formula  symmetry  case  method  mean atomic volume [Å3/atom]  measured
Pb4C3Ge  No. 38  -  PET-MAD-S 1.6 (machine-learned potential)  22.1  -
Ti2CS2  No. 139  +0.5% biaxial strain parallel to (001)  optB88-vdW  17.8  -
alpha-Zr  -  +1% [11-20] uniaxial strain  EAM (force field)  23.5  unstrained Zr (P63/mmc): volume 23.28 Å³/atom (diffraction)
β-Si3N4  -  external pressure of 10 GPa  PBEsol  10.1  Si3N4 (P63/m) at ambient pressure: volume 10.39 Å³/atom (150 K, diffraction)
AgNbO3  Cmcm  -  MACE-MPA-0 (machine-learned potential)  12.6  AgNbO3 (Pbcm): volume 12.15 Å³/atom (292 K, diffraction)
ordered Sn0.5Ge0.5  No. 51  -0.8% [100] uniaxial strain  PET-OMAD-S (machine-learned potential)  28.5  -
ScTaPtZn  No. 99  -  PBE  17.4  -
TiPt3Si4  No. 6  -2.25% biaxial strain parallel to (001)  PET-MAD-S 1.6 (machine-learned potential)  14.9  -
NbMo3  No. 65  -  PET-OMat-S (machine-learned potential)  16.4  -
Fe13Co3  No. 123  -  EAM (force field)  11.6  -
ordered SrZr0.5Ti0.5O3  No. 87  -  rigid-ion Morse (force field)  13.1  -
vacancy-ordered double perovskite Cs2GeCl6  No. 225  -  PW91  32.6  volume 29.56 Å³/atom (diffraction)